* L21 AlCu2Ti, As_{Al} defect, 1/8 substitution: r²SCAN unit-cell parameter a 5.988 angstrom, average distance from the dopant site to its 8 nearest neighbors 2.669 angstrom, atomic volume change ΔΩ/Ω0 0.382 %
* CaPd12 (space group P6/mmm), Ni_{Pd} defect (10-fold site), 1/36 substitution: r²SCAN unit-cell parameter a 5.223 angstrom, c-axis length 8.999 angstrom, average distance from the dopant site to its 10 nearest neighbors 2.628 angstrom, atomic volume change ΔΩ/Ω0 -0.635 %
* CoGaGe (space group P4/nmm): GGA-PBEsol unit-cell parameter a 3.920 angstrom, c-axis length 5.454 angstrom, theoretical density 7.976 g/cm³, mean distance to the closest neighbouring atom 2.448 angstrom, minimum interatomic distance 2.434 angstrom
* CaGe2Rh2Sr (space group P4mm), Ta_{Ca} defect, 1/4 substitution: r²SCAN unit-cell parameter a 4.131 angstrom, c-axis length 7.492 angstrom, average distance from the dopant site to its 8 nearest neighbors 2.755 angstrom, atomic volume change ΔΩ/Ω0 -2.111 %
* Al2As5Ga3 (space group I-4m2), Si_{Ga} defect (site 2 of 2), 1/9 substitution: r²SCAN unit-cell parameter a 4.024 angstrom, c-axis length 28.21 angstrom, average distance from the dopant site to its 4 nearest neighbors 2.401 angstrom, atomic volume change ΔΩ/Ω0 0.095 %
* Ag2Al (space group P-62m): r²SCAN unit-cell parameter a 7.726 angstrom, c-axis length 2.863 angstrom
* Ga8TeSe4S3 (space group P3m1): r2SCAN+D3(BJ) unit-cell parameter a 3.733 angstrom, c-axis length 31.93 angstrom
* L12 Pt3Sn (space group Pm-3m), Zn substituting for Sn, 25% Zn: r²SCAN unit-cell parameter a 3.992 angstrom, average distance from the dopant site to its 12 nearest neighbors 2.795 angstrom, atomic volume change ΔΩ/Ω0 -2.487 %
* Rh2RuSc4Sn (space group R-3m), Zn_{Sn} defect, 1/4 substitution: r²SCAN unit-cell parameter a 4.619 angstrom, c-axis length 22.94 angstrom, average distance from the dopant site to its 14 nearest neighbors 3.041 angstrom, atomic volume change ΔΩ/Ω0 -1.500 %
* GaIn5Se6 (space group Cm): HSE06+D3 unit-cell parameter a 20.71 angstrom, unit-cell edge length b 3.978 angstrom, c-axis length 8.834 angstrom, theoretical density 5.287 g/cm³, mean distance to the closest neighbouring atom 2.591 angstrom, ∠(a, c) of the conventional cell 105.3 degrees
* NiRh2S4 (space group I41/amd), Co_{Ni} defect, 1/4 substitution: GGA-PBEsol unit-cell parameter a 6.755 angstrom, c-axis length 9.579 angstrom, average distance from the dopant site to its 4 nearest neighbors 2.102 angstrom, atomic volume change ΔΩ/Ω0 -0.531 %
* FeGeU (space group P21/m): GGA-PBEsol unit-cell parameter a 6.688 angstrom, unit-cell edge length b 4.361 angstrom, c-axis length 6.823 angstrom
* MgS7SeZn7 (space group P3m1), Br_{S} defect (site 6 of 7), 1/21 substitution: r²SCAN unit-cell parameter a 3.886 angstrom, c-axis length 25.43 angstrom, average distance from the dopant site to its 4 nearest neighbors 2.668 angstrom, atomic volume change ΔΩ/Ω0 2.275 %
* Cd4S3Se (space group P-4m2), Br_{S} defect (site 1 of 2), 1/12 substitution: r²SCAN unit-cell parameter a 4.244 angstrom, c-axis length 11.95 angstrom, average distance from the dopant site to its 4 nearest neighbors 2.870 angstrom, atomic volume change ΔΩ/Ω0 2.607 %
* In2AlBP4 (space group Amm2), Zn substituting for Al, 1 in 4: r²SCAN unit-cell parameter a 3.828 angstrom, unit-cell edge length b 7.626 angstrom, c-axis length 11.21 angstrom, average distance from the dopant site to its 4 nearest neighbors 2.330 angstrom, atomic volume change ΔΩ/Ω0 -0.281 %
* PtSi3As2 (space group P1), Au substituting for Pt (site 2 of 2), 1 in 6: r²SCAN unit-cell parameter a 5.000 angstrom, unit-cell edge length b 5.706 angstrom, c-axis length 8.348 angstrom, average distance from the dopant site to its 6 nearest neighbors 2.549 angstrom, atomic volume change ΔΩ/Ω0 1.121 %
* La2P2PdPt (space group P-6m2): r²SCAN unit-cell parameter a 4.248 angstrom, c-axis length 8.127 angstrom
* AlGaMn2Rh2Ti2 (space group P-4m2): GGA-PBEsol unit-cell parameter a 4.202 angstrom, c-axis length 5.946 angstrom
* orthorhombic copper metagermanate, Pt_{Ge} defect, 1/8 substitution: r2SCAN+D3(BJ) (remark: not the ground state) unit-cell parameter a 7.926 angstrom, unit-cell edge length b 3.001 angstrom, c-axis length 4.895 angstrom, average distance from the dopant site to its 4 nearest neighbors 1.957 angstrom, atomic volume change ΔΩ/Ω0 -0.780 %
* CCr2N3W2 (space group P-6m2), Mo_{W} defect, doped with 25% molybdenum: r²SCAN unit-cell parameter a 2.790 angstrom, c-axis length 10.90 angstrom, average distance from the dopant site to its 6 nearest neighbors 2.169 angstrom, atomic volume change ΔΩ/Ω0 -0.284 %
* Pd3RhSc4 (space group P4/mmm): r²SCAN unit-cell parameter a 3.245 angstrom, c-axis length 13.32 angstrom, theoretical density 7.126 g/cm³, mean distance to the closest neighbouring atom 2.829 angstrom, minimum interatomic distance 2.803 angstrom
* scandium orthovanadate (ScVO4) (space group C2/c), Y_{Sc} defect, 1/4 substitution: r²SCAN unit-cell parameter a 6.938 angstrom, unit-cell edge length b 10.78 angstrom, c-axis length 4.905 angstrom, average distance from the dopant site to its 8 nearest neighbors 2.328 angstrom, atomic volume change ΔΩ/Ω0 3.129 %
* Nb2Se3, Sb_{Nb} defect (site 1 of 2) in a sheet, 1/14 substitution: r²SCAN (remark: doubtful: the cells may differ in a second way, such as a distortion that only some of them made, so their differences needn't come from the stated change) unit-cell parameter a 3.518 angstrom, z_max − z_min of the atomic positions 7.094 angstrom, relative change in area per atom 3.793 %
* AsGa4In3Sb6 (space group Cm), S_{Sb} defect (site 1 of 6), 1/18 substitution: r²SCAN unit-cell parameter a 7.626 angstrom, unit-cell edge length b 4.418 angstrom, c-axis length 25.39 angstrom, average distance from the dopant site to its 4 nearest neighbors 2.619 angstrom, atomic volume change ΔΩ/Ω0 -0.889 %
* AuFe4Ta (space group F-43m), Cd_{Au} defect, 1/4 substitution: r²SCAN unit-cell parameter a 6.865 angstrom, average distance from the dopant site to its 16 nearest neighbors 2.884 angstrom, atomic volume change ΔΩ/Ω0 0.531 %
* CoGeMg (space group P4/nmm), Rh_{Co} defect, 1/8 substitution: r²SCAN unit-cell parameter a 3.883 angstrom, c-axis length 6.126 angstrom, average distance from the dopant site to its 4 nearest neighbors 2.451 angstrom, atomic volume change ΔΩ/Ω0 1.573 %
* Ga2AsSb (space group Pmn21), Al substituting for Ga (next to 1 As and 3 Sb), 1 in 16: r²SCAN unit-cell parameter a 4.176 angstrom, unit-cell edge length b 8.359 angstrom, c-axis length 5.889 angstrom, average distance from the dopant site to its 4 nearest neighbors 2.594 angstrom, atomic volume change ΔΩ/Ω0 0.135 %
* Cl4In2RbTl (space group P2/m), Na_{Rb} defect, 1/4 substitution: HSE unit-cell parameter a 7.897 angstrom, unit-cell edge length b 4.604 angstrom, c-axis length 7.990 angstrom, average distance from the dopant site to its 6 nearest neighbors 2.915 angstrom, atomic volume change ΔΩ/Ω0 -1.743 %
* AlAs4In4Sb (space group I-4m2): r²SCAN unit-cell parameter a 4.321 angstrom, c-axis length 30.52 angstrom
* YbAl2Ge2 (space group P-3m1): r²SCAN (remark: doubtful) unit-cell parameter a 4.177 angstrom, c-axis length 6.879 angstrom; vs measured: a = 4.179, c = 7.055 Å (293 K, diffraction)
* BaSrHfNbO6 (space group F-43m), N substituting for O, 1 in 24: r²SCAN unit-cell parameter a 8.222 angstrom, average distance from the dopant site to its 2 nearest neighbors 2.004 angstrom, atomic volume change ΔΩ/Ω0 0.180 %
* zinc aluminate spinel, Pt_{Zn} defect, 1/4 substitution: HSE unit-cell parameter a 8.153 angstrom, average distance from the dopant site to its 4 nearest neighbors 2.082 angstrom, atomic volume change ΔΩ/Ω0 2.697 %